Simulation summary

PET-OMat-S (machine-learned potential) predicts that ordered Sn₀.₂₅Si₀.₇₅ [P4̄m2, #115] has an atomic volume of 24 A^3/atom.

LDA gives 3R-MoS₂ (pressure: 0.5 GPa) (remark: without LO-TO splitting) a highest Γ-point phonon frequency of 472 cm⁻¹. Experiment gives MoS2 (P63/mmc) at ambient pressure a highest zone-centre phonon of 470 cm⁻¹ (300 K, infrared reflectivity).

HSEsol gives α-cristobalite SiO2 [P41212] a calculated min. direct gap of 7.385 eV. Experiment gives SiO2 (P42/mnm) an optical gap of 8.75 eV (single crystal, 290 K, optical absorption threshold).

HSE06 gives PtSSe [Cm, #8] (keeping the SnSSe lattice) a calculated band gap E_g of 1.2 eV.

SevenNet-l3i5 (machine-learned potential) gives ordered HfSn₀.₅Si₀.₂₅Ge₀.₂₅O₄ [P4̄m2, #115] (-0.8% axial strain in the [110] direction) an atomic volume of 12 A^3/atom.

LDA predicts that K₃Cl₂I [P6̄m2, #187] (pressure: 8 GPa) has an a-axis lattice constant of 3.931 angstrom, a unit cell dimension c of 11.36 angstrom, a calculated density of 3.443 g cm⁻³, a mean distance to the closest neighbouring atom of 2.908 angstrom, a shortest bond length from I to its first coordination sphere of 3.140 angstrom and a longest I–neighbour distance in the first coordination sphere of 3.140 angstrom.

PBEsol gives ordered Mg₀.₈Zn₀.₂O [I4/m, #87] (+2% (001) biaxial strain) an electron effective mass of 0.31 mₑ.

r2SCAN predicts that Ti2TaNbRu4 [P4/mmm] has an atomic volume of 15 A^3/atom.

PBE gives an atomically thin sheet of FeOCl (remark: not the ground state) an electron work function of 6.3 eV.

PBE gives α-CdSO₄ (+1% (100) biaxial strain) an electron effective mass of 0.43 mₑ.

Stillinger-Weber (force field) gives wurtzite CdTe [P63mc] (+1% biaxial strain in the (0001) plane) (remark: without LO-TO splitting) a highest Γ-point phonon frequency of 202 cm⁻¹. In experiments on unstrained CdTe (F-43m), the highest zone-centre phonon is 141 cm⁻¹ (Raman scattering).

PBEsol predicts that Pb2Zr2Ni3O8 [I4/mmm] has a calculated density of 7.243 g cm⁻³, a mean distance to the closest neighbouring atom of 2.027 angstrom, an a-axis lattice constant of 3.776 angstrom, a unit cell dimension c of 28.97 angstrom and an average distance from the Pb site to its 4 nearest neighbors of 2.275 angstrom.